Q: What does r2SCAN meta-GGA give for ordered Si₁.₅Ge₀.₅C₃ in #8 (uniaxial [100] strain of +1.2%)?
A: The volume per atom is 10 Å³ per atom.

Q: What does r2SCAN meta-GGA give for ZrPtSi₃ in #10?
A: The volume per atom is 17 Å³ per atom.

Task: estimate the r2SCAN+rVV10 result for SnHgSe2 in P3m1.
Answer: volume per atom 31 Å³ per atom

Task: estimate the DFT (PBEsol) result for MnFe2Si in Fm-3m (-2% biaxial strain in the (001) plane).
Answer: volume per atom 10 Å³ per atom
Measurements on unstrained MnFe2Si (Fm-3m) find a volume of 10.92 Å³/atom (diffraction).

Task: estimate the SevenNet-0+D3(BJ) (machine-learned potential) result for InAl₂As₃ in #44.
Answer: volume per atom 24 Å³ per atom

Task: estimate the DFT (PBEsol) result for CaZrSeO6 in P312 (+0.8% biaxial strain in the (11-20) plane).
Answer: volume per atom 13 Å³ per atom

Task: estimate the optB88-vdW result for PbHg₄SeTe₄ in #44.
Answer: volume per atom 36 Å³ per atom

Task: estimate the r2SCAN meta-GGA result for TlSe-type In₀.₅Ga₀.₅Se (I4cm before relaxation).
Answer: volume per atom 26 Å³ per atom